Simulation summary

With HSE, we obtain for Ag₃ScCl₆ (space group R-3) a calculated band gap of 4.28 eV. Calculations on KBiO₂ (space group C2/c) with HSE yield a calculated band gap of 2.72 eV. Calculations on Mn2TaAs2F3 (space group Amm2) with HSE yield a calculated band gap of 0.00 eV. Calculations on NaZrSe₂ (space group R-3m) with HSE yield a calculated band gap of 0.00 eV. Experimentally, PdS2 (Pbca) has a band gap of 0.7 eV. Calculations on palladium disulfide (PdS₂) (space group P-1) (spin polarization neglected) with HSE06+D3 yield a calculated band gap of 1.53 eV. With r²SCAN, we obtain for Ni₂CuBe₃ (space group P6/mmm) a calculated band gap of 0.00 eV. Calculations on BiNBr3 (space group F222) with HSE yield a calculated band gap of 3.62 eV. Calculations on vacancy-ordered double perovskite rubidium hexachloropalladate with an optimally tuned hybrid with spin-orbit coupling yield a calculated band gap of 3.86 eV. With DD-r2SCANH, we obtain for magnesium tetrafluoroborate (Mg(BF₄)₂) (space group C2/m) a calculated band gap of 15.51 eV. With HSE06+D3, we obtain for Hf2PTe2 (space group R-3m) a calculated band gap of 0.00 eV. Experimentally, Bi2O3 (α) has a band gap of 2.85 eV (indirect). Calculations on bismuth oxide (Bi₂O₃) (space group Cm) with HSE yield a calculated band gap of 2.84 eV. Calculations on RbLuW₂O₈ (space group C2/c) with HSE yield a calculated band gap of 5.11 eV. Calculations on Rb₂Li₂GeO₄ (space group P-1) with an optimally tuned hybrid with spin-orbit coupling yield a calculated band gap of 6.78 eV. With GGA-PBEsol, we obtain for copper(II) nitrate (Cu(NO₃)₂) (space group C2/c) a calculated band gap of 0.74 eV. With DD-r2SCANH with spin-orbit coupling, we obtain for RbCuC2 (space group P4/mmm) a calculated band gap of 3.91 eV. With HSE, we obtain for Cs₃(OH)₃·2H₂O (space group Amm2) a calculated band gap of 5.83 eV. Calculations on K₂NiAs₂ (space group Cmcm) with r2SCAN+rVV10 yield a calculated band gap of 0.00 eV. Calculations on Rb₂NaAsBr₆ (space group Fm-3m) with HSE yield a calculated band gap of 3.20 eV. Calculations on Bi2PoS2 (space group P21/c) with HSE yield a calculated band gap of 1.13 eV. With r²SCAN, we obtain for CuMg₂O₃ (space group C2/c) a calculated band gap of 1.36 eV. Calculations on inverse spinel FeGa₂O₄ (space group Imma) with r2SCAN+rVV10 yield a calculated band gap of 0.00 eV. With HSE, we obtain for Li₂CuSb (space group F-43m) a calculated band gap of 0.95 eV. With r²SCAN, we obtain for Mn5GeSb2 (space group P21/m) a calculated band gap of 0.00 eV. As measured, LiGaSe2 (I-42d) has a band gap of 3.4 eV (powder, optical band gap). With DD-RSH-CAM with spin-orbit coupling, we obtain for chalcopyrite lithium gallium selenide a calculated band gap of 3.64 eV.